beta-Si3N4, relaxed from P63/m by MACE-MPA-0 (machine-learned potential) -> cell volume per atom 10.6 A^3/atom; vs lab value: volume = 10.40 Å³/atom (295 K, diffraction)
B2 Cd1 Co1 (Amm2, orthorhombic), at 2.5 GPa by PBEsol -> cell volume per atom 10.5 A^3/atom
ordered Si0.5Sn0.5 (Cm, monoclinic), (010) biaxial strain, ε = +1% by PBEsol -> length of lattice vector a 14.25 angstrom, b 4.183 angstrom, c 7.392 angstrom, density 4.492 g/cm^3, mean NN distance 2.525 angstrom, d_min(Si–first shell) 2.422 angstrom
Pb3 Se1 Sn1 Te3 (P4/mmm, tetragonal), uniaxially strained by +1% along [110], zero transverse strain by LDA -> elastic strain energy 1.297 meV/atom, tension-positive uniaxial stress 1.336 GPa
ZrMoS4, sheet, +1.2% biaxial strain in its plane by GFN1-xTB (tight binding) -> elastic strain energy 3.098 meV/atom, mean normal membrane stress (tension positive) 1.146 N/m
B2 NiGa (Pm-3m) by PBE -> length of lattice vector a 2.920 angstrom, density 8.562 g/cm^3, mean NN distance 2.529 angstrom; vs lab value: a = 2.879 Å (β, CsCl type)
Al3 N1 P2 (P3m1, trigonal) by revPBE -> Hill shear modulus 49.06 GPa, aggregate Young's modulus Y (VRH) 125.0 GPa, second-order elastic constant C11 153.3 GPa, second-order elastic constant C12 58.76 GPa, second-order elastic constant C13 48.91 GPa, second-order elastic constant C33 217.4 GPa
Br6 Cu2 Mn1, 2D form, constrained to the Cu2ReBr6 lattice by PBEsol -> electron affinity (EA) 5.68 eV
Ni1 Si4 Ti1 (P4/mmm, tetragonal) by LDA -> near-Fermi-level density of states (DOS, window half-width ≈ 0.2 eV) 0.349 states/eV per atom
ordered Sn0.25Ge0.25Si0.5O2 (P3, trigonal) by PBE0@PBE -> computed electronic band gap 6.12 eV
Ge1 Pd3 Y1 (P4mm, tetragonal) by r2SCAN -> near-Fermi-level density of states (DOS, window half-width ≈ 0.2 eV) 0.525 states/eV per atom
Cl1 Cu3 S3 Te1 (R3m, rhombohedral), (11-20) biaxial strain, ε = +1% by PBE (remark: doubtful) -> ⟨ε∞⟩ 10.21, direction-averaged n(0) 3.195